Computed values

Q: What does r²SCAN give for In2S3 (C2/c)?
A: The mean atomic volume is 23.1 Å^3/atom.
When In2S3 (R-3c) is measured, the volume is 21.83 Å³/atom (diffraction).

Task: estimate the r²SCAN result for WVGeSi3 (Cm).
Answer: ρ 8.060 g cm⁻³, average nearest-neighbor distance 2.581 Å, length of lattice vector a 8.481 Å, lattice parameter b 3.211 Å, c-axis lattice parameter 6.390 Å and conventional unit cell angle β 112.0 degrees

Q: What does optPBE-vdW give for Sc₂Ge (P3̄m1, no. 164)?
A: The lowest zone-center optical phonon frequency (negative if imaginary) is 170.8 cm-1.

Q: What does PBEsol give for Nb3V2Cr (Cmmm) (+3.6% biaxial strain in the (001) plane, other dimensions held)?
A: The lowest zone-center optical phonon frequency (negative if imaginary) is 112.3 cm-1.

Task: estimate the HSE06 result for CaAl₂C₂ (P3̄m1, no. 164).
Answer: calculated energy band gap 1.60 eV

Q: What does SCAN give for BiGeTe2 (R-3m)?
A: The density of electronic states g(E) within roughly 0.2 eV on either side of the Fermi level is 0.561 states/eV per atom and the avg. Fermi velocity vF is 9.597 10⁵ m/s.

Q: What does r²SCAN give for Rb₂LiIrI₅Br (Cm, no. 8)?
A: The calculated energy band gap is 1.77 eV.

Task: estimate the Stillinger-Weber (force field) result for Hg₄SeS₂Te (Pm, no. 6).
Answer: GH 19.03 GPa, E_VRH 51.26 GPa, highest phonon frequency at q = 0 for the cell used in the calculation 333.9 cm-1, mixing energy relative to Hg₄S₃Te and Hg₄Se₃Te in the Amm2 structure 4.172 meV/atom, ν_VRH 0.347 and longitudinal acoustic velocity (polycrystalline average) 3.182 km/s